## double perovskite La₂NiIrO₆
r2SCAN+U results
shear modulus G: 55 GPa
Young's modulus: 150 GPa

## rhombohedral Al₃VO₇ in No. 160
r²SCAN results
shear modulus G: 73 GPa
Young's modulus: 191 GPa

## rhombohedral Fe₂W₂O₉ in No. 167
r2SCAN+U results
shear modulus G: 108 GPa
Young's modulus: 272 GPa

## trigonal Sr₂NiRh₂ in No. 164
r²SCAN results
shear modulus G: 19 GPa
Young's modulus: 48 GPa

## monoclinic Lu₂Co₁₅Ru₂ in No. 8
r²SCAN results
shear modulus G: 71 GPa
Young's modulus: 188 GPa

## Na-ordered P2-NaCo₂O₄ in No. 59
r2SCAN+U results
shear modulus G: 51 GPa
Young's modulus: 131 GPa

## SrSn2As2 in R-3m
r2SCAN+rVV10 results
shear modulus G: 35 GPa
Young's modulus: 85 GPa

## trigonal SrBiRuO₆ in No. 149
r²SCAN results
shear modulus G: 40 GPa
Young's modulus: 106 GPa

## rhombohedral Na₃SbTeSe₃ in No. 160
r2SCAN+rVV10 results
shear modulus G: 7 GPa
Young's modulus: 19 GPa

## hexagonal Be₇O₄N₂ in No. 194
r2SCAN+rVV10 results
shear modulus G: 173 GPa
Young's modulus: 413 GPa

## tetragonal MnNb₁₂O₁₁ in No. 139
r²SCAN results
shear modulus G: 120 GPa
Young's modulus: 308 GPa

## triclinic NaLiC₂O₄·8H₂O in No. 2
r2SCAN+rVV10 results
shear modulus G: 11 GPa
Young's modulus: 27 GPa

## orthorhombic MnInF₅ in No. 55
r2SCAN+U results
shear modulus G: 25 GPa
Young's modulus: 68 GPa

## triclinic Na₂Cd₁₂S₁₅ in No. 1
r2SCAN+rVV10 results
shear modulus G: 16 GPa
Young's modulus: 42 GPa

## hexagonal ThMn₃Al₂ in No. 191
r²SCAN results
shear modulus G: 59 GPa
Young's modulus: 141 GPa

## rhombohedral AlSiSe in No. 166
r2SCAN+rVV10 results
shear modulus G: 24 GPa
Young's modulus: 60 GPa

## hexagonal Cu₅FeGa₂Rh₄O₁₃ in No. 187
r2SCAN+U results
shear modulus G: 50 GPa
Young's modulus: 137 GPa

## Fe3Co in P4/mmm
r²SCAN results
shear modulus G: 106 GPa
Young's modulus: 270 GPa

## alpha-boron suboxide
r2SCAN+rVV10 results
shear modulus G: 219 GPa
Young's modulus: 503 GPa
expt.: shear modulus = 206 GPa (polycrystal), Young's modulus = 470 GPa (ceramic, 298 K, with <1% boron, extrapolated to zero porosity)

## hexagonal Mg₂NiSn in No. 194
r²SCAN results
shear modulus G: 43 GPa
Young's modulus: 108 GPa

## ZrTi2Co in Pnma
r²SCAN results
shear modulus G: 34 GPa
Young's modulus: 92 GPa

## monoclinic iron(II) sulfide in No. 13
r²SCAN results
shear modulus G: 9 GPa
Young's modulus: 25 GPa

## BaYZr2O5N in P1
r²SCAN results
shear modulus G: 77 GPa
Young's modulus: 198 GPa

## cubic Fe₈Rh₇Ag in No. 221
r²SCAN results
shear modulus G: 67 GPa
Young's modulus: 182 GPa

## tetragonal Cu₃In₂Ga₃P₂S₆ in No. 115
r2SCAN+rVV10 results
shear modulus G: 35 GPa
Young's modulus: 92 GPa

## tetragonal La₂Th₂Pu in No. 139
r2SCAN+rVV10 results
shear modulus G: 27.7 GPa
Young's modulus: 66 GPa

## cubic TiW₂Fe in No. 225
r²SCAN results
shear modulus G: 69 GPa
Young's modulus: 186 GPa

## monoclinic Mn₂Al₉ in No. 14
r²SCAN results
shear modulus G: 46 GPa
Young's modulus: 114 GPa

## hexagonal Ti₄AlC₃ in No. 194
r²SCAN results
shear modulus G: 150 GPa
Young's modulus: 353 GPa

## cubic PdPt₇ in No. 225
r²SCAN results
shear modulus G: 59 GPa
Young's modulus: 164 GPa

## triclinic GdY₃RuI₅ in No. 1
r²SCAN results
shear modulus G: 14 GPa
Young's modulus: 33 GPa

## monoclinic calcium chromite in No. 12
r2SCAN+U results
shear modulus G: 66 GPa
Young's modulus: 170 GPa